Computed values

r2SCAN run on EuIrGe3 (I4mm, #107) finished: log-log slope of magnetic moment versus volume = 0.05, bulk modulus of elasticity = 102 GPa [experimental value: bulk modulus = 101.4 GPa (powder, synchrotron XRD in neon)]
r2SCAN run on Y2Ni12As7 (P-6, #174) finished: bulk modulus B = 159 GPa